compound	symmetry	expt.	method	remark	bulk modulus [GPa]
monoclinic Ga$_{2}$GeSn$_{3}$Y$_{4}$	Cm, No. 8	-	MACE-MPA-0 (machine-learned potential)	-	63
tetragonal Fe$_{3}$LaTa$_{2}$	P4/mmm, No. 123	-	PET-OMat-S (machine-learned potential)	-	146
rhombohedral AuO$_{2}$Y	R$\bar{3}$m, No. 166	-	DFT-PBEsol	-	126
TaVWSi6	Fmm2	-	DFT-PBEsol	-	202
tetragonal AgCa$_{2}$	I4/mmm, No. 139	-	DFT-PBEsol	-	29
tetragonal Co$_{2}$Fe$_{6}$NiPt	P4mm, No. 99	-	EAM (force field)	doubtful: it relaxed to a cell whose proportions differ from the given one's by over 8%	187
tetragonal Mo$_{4}$TaW$_{4}$	I4/mmm, No. 139	-	DFT-PBEsol	-	293
trigonal F$_{6}$MgSrZn	P312, No. 149	-	SevenNet-0 (machine-learned potential)	-	68
tetragonal GaPtSi	P4/nmm, No. 129	-	PET-OMat-S (machine-learned potential)	-	106
orthorhombic Al$_{2}$Ni$_{2}$Si$_{2}$TaTi	Pmm2, No. 25	-	MACE-MPA-0 (machine-learned potential)	-	151
tetragonal RhZn$_{4}$Zr$_{5}$	P4/mmm, No. 123	-	PET-OMat-S (machine-learned potential)	-	112
Ir2MnTe6	C2/m	-	DFT-PBEsol	-	73
Ge3S2Se	P21/m	-	rVV10	-	31
tetragonal Al$_{4}$PdY$_{5}$	P4/mmm, No. 123	-	DFT-PBEsol	-	72
Ce4TeSe3F4	I4mm	-	SevenNet-0 (machine-learned potential)	-	58
tetragonal Hf$_{2}$Ir$_{9}$Zr	P4/mmm, No. 123	-	hybrid DFT (HSE06)	-	306
monoclinic Bi$_{3}$Cd$_{2}$Ge$_{2}$P	C2, No. 5	-	PET-OMat-S (machine-learned potential)	-	38
Zr3TaC2N2	R-3m	-	DFT-PBEsol	-	278
GaAl2As3	Cmc21	-	MACE-MPA-0 (machine-learned potential)	-	78
tetragonal C$_{2}$CrNb$_{2}$W	P4mm, No. 99	-	PET-OMat-S (machine-learned potential)	-	260
orthorhombic Ge$_{3}$Si$_{2}$Sn	C222$_{1}$, No. 20	-	PET-OMat-S (machine-learned potential)	-	61
tetragonal Al$_{5}$Ru	I4/mcm, No. 140	-	SevenNet-l3i5 (machine-learned potential)	-	105
FePd3	I4/mmm	FePd3 (atomically ordered cubic (Cu3Au type), Pm-3m): bulk modulus = 183 GPa (high-pressure powder neutron diffraction)	MEAM (force field)	-	175
PdCu2Ag6	Immm	-	EAM (force field)	-	116
monoclinic Sc$_{2}$Te	C2/m, No. 12	-	PET-MAD-S 1.6 (machine-learned potential)	-	46
rhombohedral Co$_{3}$Cu$_{4}$	R3m, No. 160	-	MACE-MPA-0 (machine-learned potential)	-	153
rhombohedral AlGa$_{3}$N$_{2}$P$_{2}$	R3m, No. 160	-	DFT-PBEsol	-	111
Ba2Zr3O8	C2/m	-	MACE-MPA-0+D3(BJ) (machine-learned potential)	-	101
Ti3Rh6FeCo2	C2/m	-	PET-OMat-S (machine-learned potential)	not the ground state	143
tetragonal AgAlNiTi$_{3}$	I4/mmm, No. 139	-	EAM (force field)	-	98
trigonal GaLiO$_{6}$Pb$_{2}$	P$\bar{3}$1m, No. 162	-	MACE-MPA-0 (machine-learned potential)	-	130
tetragonal AgBHg$_{2}$Se$_{4}$	I$\bar{4}$, No. 82	-	PET-MAD-S 1.6 (machine-learned potential)	-	59